First-principles data

## ScZrP2 [R-3m]
DFT-HSE06 results
remark: without LO-TO splitting
highest zone-center phonon: 362 cm⁻¹

## Cu3Si [I4/mmm, #139]
DFT-r2SCAN results
resistivity times mean free path, ρλ (in the basal plane): 8.916 10⁻¹⁶ Ω m²
resistivity times mean free path, ρλ (along c): 10.03 10⁻¹⁶ Ω m²

## Sc2Se2Te [R3m, #160]
rVV10 results
hole mass (harmonic mean over directions): 0.413 m_e
shear modulus (Hill average): 20.53 GPa
Young's modulus (Hill average): 51.65 GPa
elastic constant C11: 88.29 GPa
elastic constant C12: 23.64 GPa

## SrMgAg2Si2 [P-3m1, #164]
DFT-HSE06 results
formation energy: -0.18 eV per atom

## BaAg2SiSe3S [Cm]
DFT-PBEsol results
electron effective mass: 0.16 electron masses

## YVS4 [P-1, #2]
rVV10 results
lowest optical phonon at the zone centre (negative if imaginary): 76.00 cm⁻¹

## BaPbNb2N2O4 [I4mm, #107]
DFT-PBEsol results
mean electronic relative permittivity: 7.249
long-wavelength refractive index (mean over directions): 2.692

## Sr2MgI6 [C2/m, #12]
DFT (LDA) results
computed band gap: 2.98 eV

## Ac4Se3STe2 [Cm, #8], -0.5% uniaxial strain along [010]
DFT-r2SCAN results
volume: 35.5 Å³ per atom

## PdCl4 [I41md, #109]
DFT-PBEsol results
volume: 21.8 Å³ per atom

## Sc6Ga2C [Fm-3m]
DFT-HSE06 results
remark: doubtful: the average over energy may be far from the value at the Fermi level itself, and can even change the other way
density of states within about 0.2 eV of the Fermi level: 0.641 states/eV per atom

## Ag2RaSiS4 [I-42m, #121]
DFT-PBEsol results
formation energy: -0.91 eV per atom

## MgZr2Rh [P4mm, #99], at 4.5 GPa
DFT-HSE06 results
volume: 18.7 Å³ per atom

## wurtzite GaP, at 2 GPa
PBEsol+D4 results
remark: without LO-TO splitting
highest zone-center phonon: 387 cm⁻¹
experiment: GaP (zinc blende, F-43m) at ambient pressure: highest zone-centre phonon = 367 cm⁻¹ (Raman spectroscopy)

## RaTe3 [P-421m, #113]
WC results
remark: doubtful
hole mass (harmonic mean over directions): 0.558 m_e

## Ga5N2As2Sb [R3m, #160]
DFT-r2SCAN results
remark: without LO-TO splitting
highest zone-center phonon: 625 cm⁻¹